Calculated properties

Q: What does DFT-HSE06 give for Bi<sub>2</sub>RuFeO<sub>6</sub> in R3 (remark: doubtful)?
A: The largest local magnetic moment (spin contribution) is 4.139 Bohr magnetons.

Q: What does DFT-PBEsol give for CaMn2Sb2 in P-3m1 (-0.8% biaxial strain in the (0001) plane)?
A: The largest local magnetic moment (spin contribution) is 3.630 Bohr magnetons, the strain energy is 0.854 meV per atom and the mean in-plane stress σ<sub>∥</sub> (positive = tensile) is -0.579 GPa.
In experiments on unstrained CaMn2Sb2 (P-3m1), the ordered moment is 3.46 μB (for Mn, neutron diffraction).

Q: What does DFT-HSE06 give for Sr<sub>3</sub>Fe<sub>2</sub>O<sub>5</sub>Br<sub>2</sub> in I4/mmm (remark: not the ground state)?
A: The largest local magnetic moment (spin contribution) is 3.923 Bohr magnetons.
In experiments on Sr3Fe2O5Br2 (I4/mmm), the ordered moment is 4.07 μB (for Fe, 2 K, neutron powder diffraction).

Task: estimate the DFT (LDA) result for Cr<sub>2</sub>SiO<sub>4</sub> in Fddd (+3% [001] uniaxial strain, lateral dimensions fixed).
Answer: largest local magnetic moment (spin contribution) 3.559 Bohr magnetons

Task: estimate the DFT-PBE result for W3MnNi2C in Fd-3m.
Answer: largest local magnetic moment (spin contribution) 2.140 Bohr magnetons

Q: What does DFT-PBE give for YCrO3 in Pnma (-1% biaxial strain in the (001) plane) (remark: not the ground state)?
A: The largest local magnetic moment (spin contribution) is 2.753 Bohr magnetons, the strain energy is 2.404 meV per atom and the mean in-plane stress σ<sub>∥</sub> (positive = tensile) is -3.258 GPa.
When unstrained YCrO3 (orthorhombic perovskite, Pnma) is measured, the ordered moment is 2.45 μB (for Cr, 12 K, neutron powder diffraction).

Task: estimate the DFT-PBE result for La<sub>4</sub>CrIn in F-43m.
Answer: largest local magnetic moment (spin contribution) 2.990 Bohr magnetons

Task: estimate the DFT-PBE result for Rb<sub>2</sub>KCoPb<sub>4</sub> in Pmmn.
Answer: largest local magnetic moment (spin contribution) 1.440 Bohr magnetons

Q: What does DFT-PBE give for Ni3Au5 in P4mm?
A: The largest local magnetic moment (spin contribution) is 0.486 Bohr magnetons.

Task: estimate the PBE+D3(BJ) result for MnBi<sub>2</sub>Se<sub>2</sub>Te<sub>2</sub> in R3m (+2% (0001) biaxial strain, out-of-plane dimension fixed).
Answer: largest local magnetic moment (spin contribution) 4.241 Bohr magnetons, strain energy 6.948 meV per atom and mean in-plane stress σ<sub>∥</sub> (positive = tensile) 1.976 GPa

Task: estimate the DFT-PBE result for Mo8CoSi2Sb4 in I-42m.
Answer: largest local magnetic moment (spin contribution) 0.000 Bohr magnetons

Task: estimate the DFT-PBEsol result for Y<sub>2</sub>Mn<sub>2</sub>S<sub>7</sub> in Fd-3m.
Answer: largest local magnetic moment (spin contribution) 2.841 Bohr magnetons

Task: estimate the r2SCAN+rVV10 result for a 2D form of VOBr.
Answer: largest local magnetic moment (spin contribution) 1.882 Bohr magnetons

Q: What does DFT-PBE give for La<sub>2</sub>V<sub>3</sub>Ni<sub>9</sub>As<sub>7</sub> in P-6?
A: The largest local magnetic moment (spin contribution) is 0.000 Bohr magnetons.

Q: What does DFT-PBE give for HfMnPb in P-62c?
A: The largest local magnetic moment (spin contribution) is 2.690 Bohr magnetons.

Task: estimate the mBJ result for Bi<sub>2</sub>AlFeO<sub>6</sub> in R3 (-3% [0001] uniaxial strain) (remark: not the ground state).
Answer: largest local magnetic moment (spin contribution) 4.120 Bohr magnetons

Q: What does DFT (LDA) give for a sheet of CoC2N2S2?
A: The largest local magnetic moment (spin contribution) is 0.697 Bohr magnetons.

Task: estimate the PBE+U result for Sr<sub>2</sub>Cr<sub>2</sub>Ti<sub>4</sub>O<sub>13</sub> in C2/m.
Answer: largest local magnetic moment (spin contribution) 2.890 Bohr magnetons

Task: estimate the DFT-PBE result for spinel Co<sub>3</sub>O<sub>4</sub> (external pressure of 3 GPa).
Answer: largest local magnetic moment (spin contribution) 2.270 Bohr magnetons
Experiment gives Co3O4 (spinel, Fd-3m) at ambient pressure an ordered moment of 3.26 μB (powder, for Co, 4.2 K, neutron diffraction).

Q: What does DFT-PBEsol give for EuIn<sub>2</sub>Si<sub>2</sub> in P4mm (+2.4% [001] uniaxial strain)?
A: The largest local magnetic moment (spin contribution) is 6.577 Bohr magnetons, the strain energy is 2.233 meV per atom and the stress along the uniaxial loading direction (positive for tension) is 1.258 GPa.

Q: What does DFT-PBE give for ordered CrTa<sub>0.5</sub>Nb<sub>0.5</sub>O<sub>4</sub> in Imm2?
A: The largest local magnetic moment (spin contribution) is 2.963 Bohr magnetons.

Q: What does BLYP give for MnSe in R-3m (external pressure of 4 GPa)?
A: The largest local magnetic moment (spin contribution) is 4.098 Bohr magnetons.

Q: What does DFT-r2SCAN give for Sr<sub>2</sub>NiIn<sub>2</sub>O<sub>6</sub> in Cmce?
A: The largest local magnetic moment (spin contribution) is 1.440 Bohr magnetons.

Task: estimate the DFT-PBE result for YMn2O4 in C2/c (remark: not the ground state).
Answer: largest local magnetic moment (spin contribution) 4.388 Bohr magnetons